DFT results

antifluorite Na2Se (Fm-3m), neutral H interstitial, 24-atom cell
functional: SCAN
calculated maximum bandgap in the neighbourhood of the Fermi energy: 1.041 eV
calculated gap between the highest occupied and lowest unoccupied levels: 1.041 eV

AlInSe2(010) (Cc), 13.0 Å slab
functional: HSE06
remark: doubtful: it includes the strain energy of another functional's geometry
surface energy γ: 0.20 J/m2

V3C2Si (P63/mmc), As substituting for Si, 1 in 8
functional: r²SCAN+SOC
ΔE_sub: 0.37 eV

PtS2, neutral platinum antisite on the sulfur site in a sheet, calculated in a cell of 36 atoms
functional: revTPSS
remark: doubtful
ionization potential: 6.14 eV

InSc2N3(001) (Cmcm), 9.1 Å slab
functional: HSEsol
calculated band-gap energy: 2.52 eV

CoIr6Ru5(001) (Immm), 17.0 Å slab
functional: r²SCAN+rVV10
remark: doubtful: it includes the strain energy of another functional's geometry
surface energy γ: 3.71 J/m2

Ga4Cu4Ca3(100) (I-43m), 11.2 Å slab
functional: r²SCAN
calculated band-gap energy: 0.00 eV

MoW5Nb4(110) (P4/mmm), 9.0 Å slab
functional: HSE06
work function φ: 4.70 eV

GaInCdO4 (Cm), neutral vacancy on the cadmium sublattice, relative to the pure elements, supercell of 28 atoms
functional: SevenNet-0 (machine-learned potential)
defect formation energy: 4.48 eV

GaRhCaSr, (11-20)-oriented film, ~11 Å thick, indexed on the ordered crystal's axes, outermost Ga replaced by Sn
functional: GGA-PBEsol
work function φ: 3.31 eV

Zn2HfMg (Fm-3m)
functional: GGA-PBEsol
E_form: -0.14 eV/atom

GaMo4Se8 (I-4m2), sulfur at the selenium position (3-fold site), on 1 of 16 sublattice sites
functional: AM05
remark: doubtful: the cells may differ in a second way, such as a distortion that only some of them made, so their differences needn't come from the stated change
near-Fermi-level density of states (DOS, window half-width ≈ 0.4 eV): 0.436 states/eV per atom
spin polarization near E_F: -7.76 %
net spin magnetisation per cell: 1.686 Bohr magnetons
highest spin moment of any atom: 0.209 Bohr magnetons

wurtzite GaP (P63mc)
functional: HISS
calculated maximum bandgap in the neighbourhood of the Fermi energy: 2.505 eV
calculated gap between the highest occupied and lowest unoccupied levels: 2.505 eV
observed: GaP (P63mc): band gap = 2.19 eV (nanostructure, film, 10 K, photoluminescence excitation)

cubic Y2O3 (Ia-3), sodium at the yttrium position (site 1 of 2), on 1 of 16 sublattice sites
functional: r²SCAN
ΔE_sub: 9.88 eV

Cd2BeSeTe2 (Imm2)
functional: TASK
hole conductivity effective mass (directional harmonic mean): 0.316 m_e

Nb4GaC2P (P-6m2), neutral Nb interstitial, 32-atom cell, from the pure elements
functional: HSE06
remark: doubtful: it includes the strain energy of another functional's geometry
defect formation energy: 1.46 eV

SnS2 (R-3m), titanium at the tin position (site 1 of 2), on 1 of 12 sublattice sites
functional: rVV10
ΔE_sub: -2.12 eV

1T-SiTe2 (P-3m1), ruthenium at the silicon position, on 1 of 9 sublattice sites
functional: LDA
remark: doubtful: it includes the strain energy of another functional's geometry
ΔE_sub: -0.64 eV

TlBaSb (P6_3mc)
functional: HSE06
E_form: -0.78 eV/atom

Cu4NiPtCo2(11-20) (P3m1), 5.1 Å slab
functional: r²SCAN+rVV10
net spin moment: 0.55 μ_B/atom

Pb2IrLiO6 (R3)
functional: r²SCAN
unit-cell parameter a: 5.586 Å
cell length c: 13.95 Å

orthorhombic AgCNS, tungsten at the silver position, 12.5% W doping
functional: vdW-DF2
remark: doubtful
calculated gap between the highest occupied and lowest unoccupied levels: 0.179 eV

PbKF2Br (Cmcm)
functional: N12-SX
calculated E_g (direct): 5.374 eV

Al4Ga3MgCa2 (P-4m2)
functional: MS0
near-Fermi-level density of states (DOS, window half-width ≈ 0.4 eV): 0.268 states/eV per atom